{"compound": "MgSiAsP", "space_group": "I212121", "method": "MACE-MPA-0 (machine-learned potential)", "remark": "without LO-TO splitting", "highest-frequency Γ mode without LO–TO splitting [cm^-1]": 426}
{"compound": "Al₄NP₂Sb", "space_group": "P4̄m2", "method": "SevenNet-l3i5 (machine-learned potential)", "remark": "without LO-TO splitting", "highest-frequency Γ mode without LO–TO splitting [cm^-1]": 474}
{"compound": "Ge₃S₂Se", "space_group": "P4/mmm", "method": "GGA-PBEsol", "remark": "without LO-TO splitting", "highest-frequency Γ mode without LO–TO splitting [cm^-1]": 232}
{"compound": "CoPt₃", "space_group": "R3̄m", "method": "EAM (force field)", "remark": "without LO-TO splitting", "highest-frequency Γ mode without LO–TO splitting [cm^-1]": 246}
{"compound": "Al₂As₅In₃", "space_group": "R3m", "system": "at 4 gigapascals", "method": "GGA-PBEsol", "remark": "without LO-TO splitting", "highest-frequency Γ mode without LO–TO splitting [cm^-1]": 381}
{"compound": "Y3PS2", "space_group": "Immm", "method": "r²SCAN", "remark": "without LO-TO splitting", "highest-frequency Γ mode without LO–TO splitting [cm^-1]": 322}
{"compound": "AgAuBa₂Sb₂", "space_group": "Pc", "system": "uniaxial strain ε = +0.5% along [100]", "method": "GGA-PBEsol", "remark": "without LO-TO splitting", "highest-frequency Γ mode without LO–TO splitting [cm^-1]": 167}
{"compound": "AuCu₂PSe₄", "space_group": "I4̄2m", "method": "r²SCAN", "remark": "without LO-TO splitting", "highest-frequency Γ mode without LO–TO splitting [cm^-1]": 353}
{"compound": "hexagonal close-packed titanium", "system": "uniaxial strain ε = -0.5% along [112̄0]", "method": "MACE-MPA-0 (machine-learned potential)", "remark": "without LO-TO splitting", "highest-frequency Γ mode without LO–TO splitting [cm^-1]": 116}
{"compound": "STe₃Zn₄", "space_group": "Cm", "method": "r²SCAN", "remark": "without LO-TO splitting", "highest-frequency Γ mode without LO–TO splitting [cm^-1]": 289}
{"compound": "As₃B₇P₂Sb₂", "space_group": "R3m", "method": "GGA-PBEsol", "remark": "without LO-TO splitting", "highest-frequency Γ mode without LO–TO splitting [cm^-1]": 759}
{"compound": "Cd2SeTe", "space_group": "I-42d", "system": "at 2 GPa", "method": "LDA", "remark": "without LO-TO splitting", "highest-frequency Γ mode without LO–TO splitting [cm^-1]": 211}
{"compound": "BGa₂P₃", "space_group": "Cmc2₁", "system": "uniaxial strain ε = +1.5% along [010]", "method": "r²SCAN", "remark": "without LO-TO splitting", "highest-frequency Γ mode without LO–TO splitting [cm^-1]": 683}
{"compound": "S₂SeTeZn₄", "space_group": "Pm", "system": "[100] axis strained by +1.6%, remaining dimensions unchanged", "method": "r²SCAN", "remark": "without LO-TO splitting", "highest-frequency Γ mode without LO–TO splitting [cm^-1]": 301}
{"compound": "Ti2CAs", "space_group": "R-3m", "method": "SevenNet-0 (machine-learned potential)", "remark": "doubtful: it relaxed to a cell whose proportions differ from the given one's by over 8%; without LO-TO splitting", "highest-frequency Γ mode without LO–TO splitting [cm^-1]": 501}
{"compound": "Ca₂GeSe₄Sn", "space_group": "P2/m", "system": "(001) biaxial strain, ε_∥ = -2.25%, ε_⊥ = 0", "method": "GGA-PBEsol", "remark": "without LO-TO splitting", "highest-frequency Γ mode without LO–TO splitting [cm^-1]": 235}
{"compound": "Hg₃Se₄Te₂Zn₃", "space_group": "Cm", "system": "at 1 gigapascals", "method": "PET-OMat-S+D3(BJ) (machine-learned potential)", "remark": "without LO-TO splitting", "highest-frequency Γ mode without LO–TO splitting [cm^-1]": 215}
{"compound": "AuPt₂Zn", "space_group": "I4̄m2", "method": "HSE", "remark": "without LO-TO splitting", "highest-frequency Γ mode without LO–TO splitting [cm^-1]": 175}
{"compound": "CuAu-ordered copper indium sulfide", "system": "+3% (100) biaxial strain", "method": "GGA-PBEsol", "remark": "without LO-TO splitting", "highest-frequency Γ mode without LO–TO splitting [cm^-1]": 290, "lab value": "unstrained CuInS2 (I-42d): highest zone-centre phonon = 328 cm⁻¹ (infrared spectroscopy)"}
{"compound": "KCuO", "space_group": "I4/mmm", "system": "+3% biaxial strain in the (001) plane, other dimensions held", "method": "r²SCAN", "remark": "without LO-TO splitting", "highest-frequency Γ mode without LO–TO splitting [cm^-1]": 582}
{"compound": "ilmenite NiO₃Ti", "method": "GGA-PBEsol", "remark": "not the ground state; without LO-TO splitting", "highest-frequency Γ mode without LO–TO splitting [cm^-1]": 659, "lab value": "highest zone-centre phonon = 705 cm⁻¹ (powder, Raman spectroscopy)"}
{"compound": "Cl₆Cs₂IrLi", "space_group": "Fm3̄m", "method": "GGA-PBEsol", "remark": "without LO-TO splitting", "highest-frequency Γ mode without LO–TO splitting [cm^-1]": 326}
{"compound": "Br₈CaRa₂Sr", "space_group": "C2/m", "system": "uniaxial strain ε = +1% along [010]", "method": "r²SCAN", "remark": "without LO-TO splitting", "highest-frequency Γ mode without LO–TO splitting [cm^-1]": 156}
{"compound": "BaKAuF6", "space_group": "C2", "system": "on the lattice of BaAgAuF6", "method": "HSE03", "remark": "doubtful: this method may have relaxed the cell to another structure than the given one; without LO-TO splitting", "highest-frequency Γ mode without LO–TO splitting [cm^-1]": 645}
{"compound": "AuPdSb", "space_group": "P2₁3", "method": "PET-OMat-S (machine-learned potential)", "remark": "without LO-TO splitting", "highest-frequency Γ mode without LO–TO splitting [cm^-1]": 173}
{"compound": "GaMnV", "space_group": "I4mm", "system": "using the VMnAl cell parameters", "method": "HSE", "remark": "without LO-TO splitting", "highest-frequency Γ mode without LO–TO splitting [cm^-1]": 397}
{"compound": "AsF₆O₂P", "space_group": "P1̄", "system": "at 2 gigapascals", "method": "PET-OMAD-S+D3(BJ) (machine-learned potential)", "remark": "without LO-TO splitting", "highest-frequency Γ mode without LO–TO splitting [cm^-1]": 1168}
{"compound": "calcium indate", "space_group": "Fd3̄m", "system": "-3.6% (001) biaxial strain", "method": "HSE", "remark": "without LO-TO splitting", "highest-frequency Γ mode without LO–TO splitting [cm^-1]": 619}
{"compound": "CsS₄TlY₂", "space_group": "P6̄m2", "system": "using the CsY₂TlSe₄ cell parameters", "method": "GGA-PBEsol", "remark": "without LO-TO splitting", "highest-frequency Γ mode without LO–TO splitting [cm^-1]": 276}
{"compound": "CCuNSe", "space_group": "P6₃mc", "method": "r²SCAN", "remark": "without LO-TO splitting", "highest-frequency Γ mode without LO–TO splitting [cm^-1]": 2194}
{"compound": "V4GaSnC2", "space_group": "P-6m2", "method": "GGA-PBEsol", "remark": "without LO-TO splitting", "highest-frequency Γ mode without LO–TO splitting [cm^-1]": 698}
{"compound": "PbSnTe2", "space_group": "R3m", "method": "GGA-PBEsol", "remark": "without LO-TO splitting", "highest-frequency Γ mode without LO–TO splitting [cm^-1]": 128, "lab value": "Pb0.5Sn0.5Te (alloy, cubic rocksalt, Fm-3m): highest zone-centre phonon = 29.04 cm⁻¹ (5 K, inelastic neutron scattering)"}